DFT results

r²SCAN predicts that Cu2PbGeS4 (space group I-4) (-1.2% biaxial strain in the (001) plane) has a lattice constant a of 5.467 Å, a lattice constant c of 11.55 Å, a density of 5.148 g/cm³, a mean distance to the nearest neighbour of 2.346 Å, a shortest distance from Cu to its first shell of neighbours of 2.331 Å and a longest distance from Cu to its first shell of neighbours of 2.356 Å.
Tersoff (force field) predicts that ordered Si₀.₅Ge₀.₅ (space group Cm, monoclinic) has a volume of 21.3 Å³/atom.
GGA-PBEsol predicts that ordered In₀.₅Ga₀.₅N (space group R3̄m, rhombohedral) has a volume of 11.0 Å³/atom.
GGA-PBE gives Cu₂NCl (space group P3m1, trigonal) a net moment of 0.15 μB/atom.
MACE-MPA-0 (machine-learned potential) predicts that HfSnGe₂O₈ (space group I4̄m2, tetragonal) (remark: without LO-TO splitting) has a top optical phonon of 864 cm-1.
DFT-LDA predicts that TiSiO₄ (titanium orthosilicate) (space group Cmmm, orthorhombic) (+1% (001) biaxial strain) has a volume of 9.0 Å³/atom.
r²SCAN gives ordered Ga₀.₅Al₀.₅P₀.₂₅Sb₀.₇₅ (space group Pm, monoclinic) (+2.25% (001) biaxial strain) (remark: without LO-TO splitting) a top optical phonon of 375 cm-1.
HSE06@PBE predicts that 2H-zinc sulfide (+2.4% uniaxial deformation along [112̄0], cell otherwise fixed) has a calculated band gap of 3.32 eV. In the lab, unstrained ZnS (2H, P63mc) shows a band gap of 3.91 eV (2 K, gap at Gamma).
GGA-PBE predicts that InGaAlN₃ (space group P3m1, trigonal) (at 6 GPa) has a calculated band gap of 0.91 eV.
DFT-LDA predicts that ordered GaP₀.₆As₀.₄ (space group R3m, rhombohedral) has a calculated band gap of 0.66 eV. When GaP0.6As0.4 (alloy, F-43m) is measured, the band gap is 2.1 eV (300 K).
MACE-MPA-0 (machine-learned potential) gives selenospinel CuRh₂Se₄ (-1.6% (001) biaxial strain) a volume of 19.9 Å³/atom.
GGA-PBE gives ordered PbS₀.₂₅Se₀.₃₇₅Te₀.₃₇₅ (space group Pmm2, orthorhombic) (+1% uniaxial deformation along [001]) a lattice constant a of 4.445 Å, a lattice constant b of 8.890 Å, a lattice constant c of 13.05 Å, a density of 7.539 g/cm³, a mean distance to the nearest neighbour of 2.974 Å and a shortest distance from Te to its first shell of neighbours of 3.097 Å.
GGA-PBE predicts that Mn3Fe3Sn2N2 (space group P-4m2) (+1.6% biaxial strain in the (100) plane, other dimensions held) has a calculated band gap of 0.00 eV.
GGA-PBEsol gives FeCoNi₂ (space group R3m, rhombohedral) (at 3 GPa) a net moment of 1.41 μB/atom.
r²SCAN predicts that LaTaO₄ (lanthanum tantalate) (space group P2/c, monoclinic) has a volume of 13.8 Å³/atom. Experimentally, LaTaO4 (Cmc21) has a volume of 13.61 Å³/atom (diffraction).
GGA-PBE gives MnCoPd₃Pt₃ (space group Pmm2, orthorhombic) (cell parameters taken from MnCoPd₃Fe₃) a mean distance to the nearest neighbour of 2.655 Å and a mean distance from the Pt site to its 12 nearest neighbours of 2.679 Å.
MS2 gives Re₂Al (space group I4/mmm, tetragonal) (cell parameters taken from Au₂Al) a calculated band gap of 0.00 eV.
GGA-PBEsol gives monoclinic LiYO₂ (space group P2₁/c, monoclinic) (-3.6% uniaxial deformation along [010]) a volume of 12.6 Å³/atom. Measurements on unstrained LiYO2 (P21/c) find a volume of 12.87 Å³/atom (diffraction).
GGA-PBEsol gives Ag4CuAl5 (space group P-6m2) an energy of formation of -0.09 eV/atom.
GGA-PBEsol gives WN (tungsten mononitride) (space group P6₃mc, hexagonal) (+1% (0001) biaxial strain) a density of states within about 0.2 eV of the Fermi level of 0.707 states/eV per atom, a mean Fermi velocity of 3.814 10⁵ m/s, an energy relative to the unstrained cell of 3.157 meV/atom and a mean in-plane stress, positive in tension of 4.370 GPa.
DFT-LDA gives HS (space group F4̄3m, cubic) an energy of formation of 0.51 eV/atom.
PET-OMAD-S (machine-learned potential) gives Ag₂Hg (space group P6₃/mmc, hexagonal) (remark: without LO-TO splitting) a top optical phonon of 151 cm-1.
PET-OMat-S (machine-learned potential) predicts that Co₂P (dicobalt phosphide) (space group Pnma, orthorhombic) (-1.2% (100) biaxial strain) has an energy relative to the unstrained cell of 3.386 meV/atom and a mean in-plane stress, positive in tension of -4.269 GPa.
rSCAN predicts that beta-nickel monoaluminide (-1.5% (111) biaxial strain) has a density of states within about 0.2 eV of the Fermi level of 0.387 states/eV per atom, a mean Fermi velocity of 7.399 10⁵ m/s, an energy relative to the unstrained cell of 7.419 meV/atom and a mean in-plane stress, positive in tension of -6.389 GPa.